Simulation summary

BiPSe3 (space group R3c); G0W0 with spin-orbit coupling; calculated energy band gap: 0.9 eV
CsAcS2 (space group R-3m), (10-14) surface; r2SCAN+rVV10; valence band maximum below the vacuum level: 4.5 eV
CaAl4O7 (monocalcium dialuminate) (space group C2/c); a learned potential, Reuss's bound at 300 K, on a structure that the potential relaxed and DFT didn't; Reuss bulk modulus at 300 K from a machine-learning interatomic potential: 122.5 GPa [experiment: bulk modulus = 123 GPa (single crystal, high-pressure synchrotron single-crystal X-ray diffraction)]
GeSiO4 (space group I-4), temperature: 300, grain: 20; Boltzmann equation in PET-MAD, on a structure that the potential relaxed and DFT didn't; average lattice thermal conductivity at 300 K for a grain size of 20 nm (BTE, machine-learning potential): 5.98 W m-1 K-1
HfGeO4 (hafnium germanate) (space group Cmmm); DFT-r2SCAN; net spin moment: 0.0 μB/atom
Zn2Cd3TeSe4 (space group Imm2); an optimally tuned hybrid with spin-orbit coupling; calculated energy band gap: 1.7 eV
MoTe2 (molybdenum(IV) telluride) (space group R-3m); DFT-HSE06; calculated direct band gap: 1.43 eV [experiment: MoTe2 (P63/mmc): smallest direct gap = 1.06 eV (spectroscopic ellipsometry)]
Ga2MgAs2Te2S2 (space group R-3m); r2SCAN+rVV10; average volume per atom: 25 Å3/atom
Tc3ThC (space group Pm-3m), (100) face; r2SCAN+rVV10; specific surface energy: 2.5 J/m^2
Sc2O3 (space group P-3m1); DFT-r2SCAN; heat of formation: -3.7 eV atom⁻¹ [experiment: Sc2O3 (Ia-3): formation enthalpy = -1910.6 kJ/mol, or -3.9604 eV/atom]
Mg7Ge2Bi2 (space group R-3m); DFT-HSE06; calculated energy band gap: 0.6 eV
InGeAsS (space group P3m1); r2SCAN+rVV10; heat of formation: -0.3 eV atom⁻¹
Ag3TaS4 (space group I-42m), (101) surface; r2SCAN+rVV10 (remark: perhaps lowered by a distortion); specific surface energy: 0.3 J/m^2
Ga3CsSe5 (space group P2_1/c); r2SCAN+rVV10; crystal density: 4.63 g/cm³; energy relative to competing phases: -13 meV atom⁻¹; cohesive energy (E_coh): 3.52 eV atom⁻¹
PtSeS (space group R3m); DFT-HSE06; HSE06 minimum same-k energy spacing from the lowest conduction band to the next near the conduction band minimum (up to 5 eV): 1.42 eV; HSE06 limited electron DOS mass: 1.04 m_e
Ni2YTlO7 (space group Imma); r2SCAN+U; heat of formation: -1.5 eV atom⁻¹
AgBiTi2O6 (space group R3); HSE06 with spin-orbit coupling; linear-in-k spin-splitting parameter of the conduction band edge from HSE06: 0.48 eV Å; overall single-axis fraction of the CBM spin texture (HSE06): 50 %; HSE06+SOC band gap indirectness (E_dir − E_g): 0.22 eV; overall proportion of VBM spin polarization along one axis from HSE06: 35 %; valley splitting energy at the top of the valence band with the HSE06 hybrid functional: 0.000 meV; HSE06 Rashba fraction of the CBM spin texture: 39 %
Sc3SiB5 (space group Amm2); phonons alone in r2SCAN, at 300 K; electron MFP at 300 K (r²SCAN, incl. SOC correction if any): 12.4 nm; phonon-limited electrical resistivity at 300 K (r2SCAN, including any spin-orbit correction): 11.30 uOhm cm
TaBO4 (space group I41/amd), temperature: 300; Boltzmann equation in r2SCAN; orientation-averaged phonon thermal conductivity at 300 K from r²SCAN Boltzmann transport calculations: 46.09 W m-1 K-1; r2SCAN BTE phonon thermal conductivity κ_ph in the direction of poorest heat conduction at 300 K: 43.14 W m-1 K-1; max/min LTC anisotropy at 300 K (DFT-r2SCAN + BTE): 1.21; mean relative phonon linewidth at 300 K (BTE, r2SCAN): 0.65 %; fraction of the phonon thermal conductivity carried by interband tunneling at 300 K (r2SCAN BTE): 1.00 %
delta-Sb2Te; r2SCAN+rVV10; heat of formation: -0.1 eV atom⁻¹
TiAuS2 (space group P6_3/mmc); DFT-r2SCAN; heat of formation: -1.1 eV atom⁻¹
AlGaO3 (space group R-3); DFT-r2SCAN; B_0: 245 GPa
Bi17K15O32 (space group C2); r2SCAN+rVV10; highest ²⁰⁹Bi NQR frequency: 317.7 MHz
CaHfZrN3 (space group P3m1), wavelength: 555, thickness: 200; DFT-PBEsol; smallest principal plasma frequency ħω_p: 2.33 eV; ω_p,mid/ω_p,max (principal values): 1; spectral width of the transparent region above the lowest plasmon frequency: 0.00 eV; reflectivity R(λ = 555 nm): 24 %; negative of the ratio of the real to the imaginary part of the permittivity at 555 nm: 0.00; lightness L*: 57